W2Co2NiRh (C2), +0.8% biaxial strain in the (001) plane
functional: SG4
computed VBM–CBM gap: 0.00 eV

Pb2BO3Br (P321)
functional: vdW-DF3-opt2
computed VBM–CBM gap: 3.22 eV
experimental value: band gap = 3.33 eV (UV absorption edge)

Zr2RuGe2 (P4/mbm), +1% uniaxial strain along [110], other dimensions held
functional: HSEsol
computed VBM–CBM gap: 0.00 eV

Y6Ga2N (Fm-3m)
functional: revTPSS
computed VBM–CBM gap: 0.00 eV